DFT results

compound	space group	observed	method	average volume per atom [Å³ per atom]
SO2ClF	Pca21	-	r2SCAN+rVV10	17.5
Na2CeSn3Se6	C2/m	-	r2SCAN+rVV10	26.6
VIrPd2	Ama2	-	r2SCAN meta-GGA	14.2
CeHICl	P-3m1	-	r2SCAN+rVV10	25.4
La3Ga3Si	Imm2	-	r2SCAN meta-GGA	25.8
CsRb3Bi2O5	Cm	-	r2SCAN meta-GGA	25.6
CaSO4·2H2O	C2/c	volume 10.31 Å³/atom (293 K, diffraction)	r2SCAN+rVV10	10.0
Nb2Cu	Fmmm	-	r2SCAN meta-GGA	15.9
K11In6Bi9	P-1	volume 36.54 Å³/atom (diffraction)	r2SCAN+rVV10	36.1
ZrNiZn5	P4/mmm	-	r2SCAN meta-GGA	15.6
K2MnCl2F2	I4/mmm	-	r2SCAN+U	20.6
MgHf2S4	C2/m	-	r2SCAN meta-GGA	19.7